DFT results

Formula; Symmetry; System; Method; Result; experiment
Y2ZrP3; I4/mmm; +1% biaxial strain in the (001) plane, other dimensions held; N12; "near-Fermi-level density of states (DOS, window half-width ≈ 0.2 eV) 0.253 states/eV per atom; E(ε) − E(0) 3.451 meV/atom; mean biaxial stress (tension positive) 2.928 GPa"; -
LuZrZnCd; I4/mmm; -; vdW-DF-cx; near-Fermi-level density of states (DOS, window half-width ≈ 0.2 eV) 0.943 states/eV per atom; -
trigonal LaLu₂NO₂; P-3m1, trigonal; -; r2SCAN+SOC; near-Fermi-level density of states (DOS, window half-width ≈ 0.2 eV) 0.128 states/eV per atom; -
tetragonal GaNi₂Ta; P4/mmm, tetragonal; on the lattice of VNi2Ga; vdW-DF-C09; "near-Fermi-level density of states (DOS, window half-width ≈ 0.2 eV) 0.617 states/eV per atom; mean Fermi speed 4.788 10⁵ m/s"; -
tetragonal AlIn₂Zr; I4/mmm, tetragonal; -; PBEsol+SOC; "near-Fermi-level density of states (DOS, window half-width ≈ 0.2 eV) 0.347 states/eV per atom; mean Fermi speed 6.244 10⁵ m/s"; -
tetragonal BaCoNiP₂; I-4m2, tetragonal; -; LDA; "near-Fermi-level density of states (DOS, window half-width ≈ 0.2 eV) 0.954 states/eV per atom; largest local magnetic moment (spin contribution) 0.000 μ_B"; -
hexagonal AgGa₂PtTi₂; P-6m2, hexagonal; -; r2SCAN+SOC; near-Fermi-level density of states (DOS, window half-width ≈ 0.2 eV) 0.737 states/eV per atom; -
tetragonal PtRh; P4/mmm, tetragonal; -; rVV10; "near-Fermi-level density of states (DOS, window half-width ≈ 0.2 eV) 1.962 states/eV per atom; direction-averaged Drude plasma frequency 8.479 eV; in-plane Drude plasma frequency 8.378 eV; intraband plasma energy for polarisation parallel to the c axis 8.677 eV; product of resistivity and electron mean free path, averaged over directions 3.403 10⁻¹⁶ Ω m²; ρ0λ within the basal plane 3.468 10⁻¹⁶ Ω m²"; -
cubic ScYZn₂; Fm-3m, cubic; -; SCAN; "near-Fermi-level density of states (DOS, window half-width ≈ 0.2 eV) 0.851 states/eV per atom; mean Fermi speed 3.579 10⁵ m/s"; -
monoclinic B₂GaInP₃Sb; Cm, monoclinic; -; r2SCAN-L; near-Fermi-level density of states (DOS, window half-width ≈ 0.2 eV) 0.104 states/eV per atom; -
hexagonal Au₅Mn; P-62m, hexagonal; at 9 GPa; LDA; "near-Fermi-level density of states (DOS, window half-width ≈ 0.2 eV) 0.445 states/eV per atom; spin polarization near the Fermi level -31.12 %; largest local magnetic moment (spin contribution) 3.735 μ_B"; -
tetragonal Bi₄Hg₂SiSn; I-4, tetragonal; -; GGA-PBEsol; near-Fermi-level density of states (DOS, window half-width ≈ 0.2 eV) 0.170 states/eV per atom; -
orthorhombic Ag₃Ni₅; Cmmm, orthorhombic; -; AM05; "near-Fermi-level density of states (DOS, window half-width ≈ 0.2 eV) 1.418 states/eV per atom; spin polarization near the Fermi level -68.53 %; largest local magnetic moment (spin contribution) 0.503 μ_B"; -
trigonal MoO₆RbTe; P312, trigonal; +0.5% uniaxial strain along [0001]; WC; near-Fermi-level density of states (DOS, window half-width ≈ 0.2 eV) 0.209 states/eV per atom; -
1T-NbTe₂; P-3m1, trigonal; at 2 GPa; optB86b-vdW; "near-Fermi-level density of states (DOS, window half-width ≈ 0.2 eV) 0.669 states/eV per atom; mean Fermi speed 4.446 10⁵ m/s"; -
CaScNi2Ga2; P-3m1; -; HSE; near-Fermi-level density of states (DOS, window half-width ≈ 0.2 eV) 0.568 states/eV per atom; -
tetragonal AlMoV₂; P4₂/mmc, tetragonal; -; HSEsol; near-Fermi-level density of states (DOS, window half-width ≈ 0.2 eV) 0.666 states/eV per atom; -
ZnNbPt2; P4/mmm; on the lattice of MgNbPt2; GGA-PBEsol; near-Fermi-level density of states (DOS, window half-width ≈ 0.2 eV) 0.387 states/eV per atom; -
L10 CoPt; P4/mmm, tetragonal; -2% uniaxial strain along [001]; optB88-vdW; "near-Fermi-level density of states (DOS, window half-width ≈ 0.2 eV) 1.198 states/eV per atom; mean Fermi speed 3.681 10⁵ m/s; spin polarization near the Fermi level -63.77 %; largest local magnetic moment (spin contribution) 1.831 μ_B; E(ε) − E(0) 3.576 meV/atom; σ_uniaxial (tensile > 0) -4.041 GPa"; CoPt (P4/mmm): ordered moment 1.7 μB (for Co, on a powder)
rhombohedral Au₂PdSn₄; R-3m, rhombohedral; -; r²SCAN; near-Fermi-level density of states (DOS, window half-width ≈ 0.2 eV) 0.402 states/eV per atom; -
orthorhombic Al₅Ta₃; Cmmm, orthorhombic; -; WC; near-Fermi-level density of states (DOS, window half-width ≈ 0.2 eV) 0.501 states/eV per atom; -
A15 Nb₃Sn; Pm-3n, cubic; +2% uniaxial strain along [111], other dimensions held; LDA; near-Fermi-level density of states (DOS, window half-width ≈ 0.2 eV) 1.477 states/eV per atom; -
cubic AlGeNi; F-43m, cubic; at 4 GPa; LDA; "near-Fermi-level density of states (DOS, window half-width ≈ 0.2 eV) 0.323 states/eV per atom; mean Fermi speed 9.240 10⁵ m/s"; -
hexagonal AsLa₂Pd₂Si; P-6m2, hexagonal; -; rev-vdW-DF2; near-Fermi-level density of states (DOS, window half-width ≈ 0.2 eV) 0.561 states/eV per atom; -